BaMgB2O5 [C2], +0.5% biaxial strain in the (100) plane; SevenNet-0+D3(BJ) (machine-learned potential); volume: 13.3 Å³ per atom
Ba2FeTaO6 [Fm-3m]; PBEsol (remark: not the ground state); volume: 13.2 Å³ per atom
tetragonal TaRh2Al3 [P4/mmm, tetragonal]; HSE06; volume: 14.2 Å³ per atom
hexagonal TaSnSe2 [P-6m2, hexagonal]; HISS; volume: 23.1 Å³ per atom
rhombohedral GaAl2B2N5 [R3m, rhombohedral], -0.75% biaxial strain in the (0001) plane; PET-OMat-S (machine-learned potential); volume: 8.9 Å³ per atom
monoclinic indium thiobromide (InSBr) [C2/m, monoclinic]; r2SCAN+rVV10; volume: 28.5 Å³ per atom
B1 zinc monoxide, +0.5% uniaxial strain along [001]; PET-OMat-S (machine-learned potential); volume: 10.2 Å³ per atom [experiment: unstrained ZnO (P63mc): volume = 11.90 Å³/atom (298 K, diffraction)]
A15 Cr3Pt [Pm-3n], at 6 GPa; HSE06; volume: 12.0 Å³ per atom [experiment: Cr3Pt (Pm-3n) at ambient pressure: volume = 13.03 Å³/atom (diffraction)]